DFT results

| crystal | space group | case | method | remark | result | observed |
|---|---|---|---|---|---|---|
| trigonal Ge₅Si | P3̄m1 | -2% biaxial strain in the (0001) plane | SCAN | - | E_strained − E_unstrained 11.25 meV atom⁻¹; ⟨σ_∥⟩ (tension positive) -4.471 GPa | - |
| monoclinic ZrPtPd₂Si₄ | Pm | at 8 GPa | PBEsol | doubtful | lattice parameter along the a axis 4.774 Å | - |
| trigonal GeBi₂Sb₂S₇ | P3̄m1 | - | rev-vdW-DF2 | - | m_h* (harmonic average over directions) 0.386 m_e | - |
| Ga5P2As3 | I-4m2 | - | MS2 | - | calculated E_g (direct) 1.546 eV | GaAs0.6P0.4 (alloy, F-43m): band gap = 1.91 eV (300 K) |